With PET-OMAD-S (machine-learned potential), we obtain for NbSiC2 (R3m, rhombohedral) (remark: without LO-TO splitting) a highest optical phonon frequency at Γ of 720 cm^-1. Calculations on Al4As3P (P-43m, cubic) with PET-OMat-S+D3(BJ) (machine-learned potential) (remark: without LO-TO splitting) yield a highest optical phonon frequency at Γ of 404 cm^-1. Calculations on Cs2HgSe (Fm-3m, cubic) with DFT (PBEsol) (remark: without LO-TO splitting) yield a highest optical phonon frequency at Γ of 80 cm^-1. Calculations on rutile HfO2 (P42/mnm) (+3% uniaxial strain along [110], other dimensions held) with DFT (PBEsol) (remark: without LO-TO splitting) yield a highest optical phonon frequency at Γ of 771 cm^-1. Experiment gives unstrained HfO2 (P21/c) a highest zone-centre phonon of 773 cm⁻¹ (Raman scattering). Calculations on zinc silicon nitride (P-6m2, hexagonal) with PET-OMAD-S (machine-learned potential) (remark: without LO-TO splitting) yield a highest optical phonon frequency at Γ of 642 cm^-1. With PET-OMat-S (machine-learned potential), we obtain for tantalum arsenide (I4_1md, tetragonal) (-0.8% (001) biaxial strain) (remark: without LO-TO splitting) a highest optical phonon frequency at Γ of 259 cm^-1. When TaAs (I41md) is measured, the highest zone-centre phonon is 261 cm⁻¹ (at room temperature, by polarised Raman scattering, on a single crystal). Calculations on LuSc3Ga2Al2O12 (R3, rhombohedral) (+2.4% uniaxial strain parallel to [0001]) with DFT (PBE) (remark: without LO-TO splitting) yield a highest optical phonon frequency at Γ of 677 cm^-1. With r2SCAN meta-GGA, we obtain for Ge2Si (I-4m2) (+2% biaxial strain in the (001) plane) (remark: without LO-TO splitting) a highest optical phonon frequency at Γ of 397 cm^-1. With DFT-LDA, we obtain for ScSbSeTe2 (P2_1/m, monoclinic) (remark: without LO-TO splitting) a highest optical phonon frequency at Γ of 254 cm^-1. Calculations on hexagonal close-packed palladium with DFT (PBE) (remark: without LO-TO splitting) yield a highest optical phonon frequency at Γ of 212 cm^-1. Calculations on V2PbGe (Pmmm, orthorhombic) with PET-OMat-S (machine-learned potential) (remark: without LO-TO splitting) yield a highest optical phonon frequency at Γ of 297 cm^-1. With DFT (PBEsol), we obtain for cubic calcium zirconium oxide (remark: without LO-TO splitting) a highest optical phonon frequency at Γ of 607 cm^-1. With SevenNet-0 (machine-learned potential), we obtain for HZO (P-4m2, tetragonal) (+1% (001) biaxial strain) (remark: without LO-TO splitting) a highest optical phonon frequency at Γ of 612 cm^-1. With PET-MAD-S 1.6 (machine-learned potential), we obtain for CdHgSe2 (P3m1, trigonal) (remark: without LO-TO splitting) a highest optical phonon frequency at Γ of 180 cm^-1. With PET-MAD-S 1.6+D3(BJ) (machine-learned potential), we obtain for epsilon-indium monoselenide (remark: without LO-TO splitting) a highest optical phonon frequency at Γ of 233 cm^-1. In the lab, InSe (P-6m2) shows a highest zone-centre phonon of 226 cm⁻¹ (Raman scattering). Calculations on PdSi (F-43m) (at 12 GPa) with DFT (PBEsol) (remark: without LO-TO splitting) yield a highest optical phonon frequency at Γ of 395 cm^-1. With DFT (PBEsol), we obtain for anhydrite (calcium sulphate) (Cmcm, orthorhombic) (under biaxial strain of -4.5% in the (010) plane, other dimensions fixed) (remark: without LO-TO splitting) a highest optical phonon frequency at Γ of 1147 cm^-1. When unstrained CaSO4 (Cmcm) is measured, the highest zone-centre phonon is 1160 cm⁻¹ (Raman). Calculations on rock-salt YP (Fm-3m) with DFT (PBEsol) (remark: without LO-TO splitting) yield a highest optical phonon frequency at Γ of 256 cm^-1. With PBEsol+D3(BJ), we obtain for a 2D slab of bismuth(III) selenide (remark: without LO-TO splitting) a highest optical phonon frequency at Γ of 191 cm^-1. With r2SCAN meta-GGA, we obtain for Sc3InGa2N6 (P3m1) (-3.6% biaxial strain in the (0001) plane, other dimensions held) (remark: without LO-TO splitting) a highest optical phonon frequency at Γ of 743 cm^-1. With RPBE, we obtain for rutile stannic oxide (under biaxial strain of +3% in the (001) plane, other dimensions fixed) (remark: without LO-TO splitting) a highest optical phonon frequency at Γ of 635 cm^-1. As measured, unstrained SnO2 (rutile, P42/mnm) has a highest zone-centre phonon of 779.2 cm⁻¹ (powder, Raman). Calculations on hexagonal lanthanum(III) chloride (P6_3/m, hexagonal) with DFT (PBE) (remark: without LO-TO splitting) yield a highest optical phonon frequency at Γ of 240 cm^-1. Experimentally, it has a highest zone-centre phonon of 217 cm⁻¹ (Raman scattering). With DFT (PBEsol), we obtain for CrMoN2 (P-3m1, trigonal) (remark: without LO-TO splitting) a highest optical phonon frequency at Γ of 650 cm^-1. Calculations on WC-type molybdenum mononitride (+1.5% (0001) biaxial strain) with DFT (PBE) (remark: without LO-TO splitting) yield a highest optical phonon frequency at Γ of 467 cm^-1.